In the lab, Sn (β-Sn, I41/amd) shows a highest zone-centre phonon of 126.6 cm⁻¹ (Γ5 mode, zero-pressure value of fit to pressure data, Raman spectroscopy). According to PET-MAD-S 1.6 (machine-learned potential), beta-Sn (space group I41/amd) (at 4.5 GPa) (remark: without LO-TO splitting) has a highest-frequency Γ mode without LO–TO splitting of 139 cm^-1.

Measurements on unstrained PtS (P42/mmc) find a volume of 18.36 Å³/atom (diffraction). According to DFT-LDA, platinum(II) sulfide (space group P42/mmc) (uniaxially strained by -0.75% along [001]) has a V/N of 18.0 Å^3/atom.

According to r2SCAN meta-GGA, RuWHfC (space group P-6m2) has a V/N of 13.8 Å^3/atom.

According to SCAN, palladium ditelluride (space group P-3m1) (2 GPa) has an electronic density of states near the Fermi level (within about 0.2 eV) of 0.458 states/eV per atom and a ⟨vF⟩ of 7.379 10⁵ m/s.

At the r2SCAN meta-GGA level, WTiC2 (space group P-6m2) shows a V/N of 10.5 Å^3/atom.

Measurements on Ag (Fm-3m) find a volume of 17.05 Å³/atom (293 K, diffraction). At the DFT (PBE) level, face-centered cubic silver shows a V/N of 17.8 Å^3/atom.

At the PET-OMAD-S (machine-learned potential) level, AgTl3Mg4 (space group Im-3m) shows a ΔHf of -0.08 eV atom⁻¹.

At the PET-OMAD-S (machine-learned potential) level, ordered Sc0.5In0.5N (space group P4/mmm) shows a K0 of 182 GPa.

At the HSE06@PBE level, half-Heusler PtHfGe (space group F-43m) (uniaxially strained by +1.6% along [001]) shows a calculated energy gap of 1.32 eV.

Measurements on unstrained SiC (cubic, F-43m) find an electron mass of 0.345 m_e (average mass at X valley). At the DFT-LDA level, 3C-SiC (space group F-43m) (+1% uniaxial strain along [110]) shows an average electron effective mass of 0.29 m_0.

At the DFT (PBEsol) level, L12 Cu3Pd (+1.6% biaxial strain in (001), no Poisson relaxation) shows an out-of-plane (c-axis) ρλ product of 8.123 10⁻¹⁶ Ω m², an elastic strain energy of 7.067 meV atom⁻¹ and a mean biaxial stress (tension positive) of 5.522 GPa.

At the MACE-MPA-0 (machine-learned potential) level, Cs2TeI6 (space group Fm-3m) (remark: without LO-TO splitting) shows a highest-frequency Γ mode without LO–TO splitting of 150 cm^-1.

Experimentally, GeTe (Fm-3m) has a volume of 26.81 Å³/atom (diffraction). At the PET-OMAD-S (machine-learned potential) level, rhombohedral germanium telluride shows a V/N of 26.1 Å^3/atom.

At the DFT (PBEsol) level, CsCl-type CdAg (6 GPa) (remark: without LO-TO splitting) shows a highest-frequency Γ mode without LO–TO splitting of 158 cm^-1.

According to DFT-LDA, Ti2CGa (space group P63/mmc) (fixed Ti2CSn cell) has an electronic density of states near the Fermi level (within about 0.2 eV) of 0.346 states/eV per atom.

According to Tersoff (force field), wurtzite ZnO (space group P63mc) (+0.5% biaxial strain in the (0001) plane) has an elastic strain energy of 0.405 meV atom⁻¹ and a mean biaxial stress (tension positive) of 1.100 GPa.

At the DFT (PBEsol) level, NbTaGe (space group P3m1) (remark: without LO-TO splitting) shows a highest-frequency Γ mode without LO–TO splitting of 278 cm^-1.

Measurements on ZnGeN2 (Pna21) find a band gap of 3.4 eV (vapor-liquid-solid grown, photoluminescence). According to vdW-DF-C09, zinc germanium nitride (space group R-3m) has a calculated smallest direct gap of 1.043 eV.

In experiments on unstrained CdS (P63mc), the hole mobility is 0.005 m²/(V s) (300 K, pure). In experiments on unstrained CdS (sphalerite, F-43m), the electron mobility is 20 cm²/(V s). According to PBEsol on HSE06 bands + SOC, zinc-blende CdS (space group F-43m) (+1% biaxial strain in the (111) plane) has a directionally averaged electron mobility at 300 K of 382.1 cm²/(V s), an average electron mobility in the strained plane at 300 K of 388.0 cm²/(V s), an electron mobility μ⊥ (perpendicular to the strained plane, T = 300 K) of 370.1 cm²/(V s), a directionally averaged hole mobility at 300 K of 36.15 cm²/(V s), a mean mobility of holes parallel to the strained plane at 300 K of 21.18 cm²/(V s) and a 300 K hole mobility in the direction normal to the strained plane of 66.08 cm²/(V s).

When unstrained GaN (P63mc) is measured, the band gap is 3.39 eV (bulk). At the GW (G0W0@PBE) level, wurtzite gallium nitride (space group P63mc) (uniaxially strained by -3% along [0001]) shows a calculated energy gap of 3.18 eV.

When CaPd2P2 (I4/mmm) is measured, a = 4.145 Å (ThCr2Si2 type, X-ray powder diffraction). According to r2SCAN meta-GGA, CaPd2P2 (space group I4/mmm) has a calculated density of 6.267 g/cm^3, a mean nearest-neighbour distance of 2.478 Å, a unit-cell parameter a of 4.149 Å, a length of lattice vector c of 9.695 Å and a ⟨d⟩ from the P site to its 5 NNs of 2.409 Å.

According to SevenNet-0 (machine-learned potential), AlCuAg (space group F-43m) has a lowest zone-centre optic mode frequency (negative when imaginary) of 157.2 cm^-1.

Experimentally, Mo (Im-3m) has a volume of 15.59 Å³/atom (diffraction). At the DFT (PBEsol) level, molybdenum (space group Im-3m) shows a V/N of 15.4 Å^3/atom.

According to DFT (PBEsol), monoclinic indium tantalate (fixed YTaO4 cell) has a mean nearest-neighbour distance of 1.976 Å and a ⟨d⟩ from the In site to its 8 NNs of 2.407 Å.